First-principles data

* gallium phosphide (GaP), (110) surface, 7.7 Å thick: HSE06@PBE ionization energy 5.80 eV; vs lab value: ionisation energy = 5.95 eV ((110) face)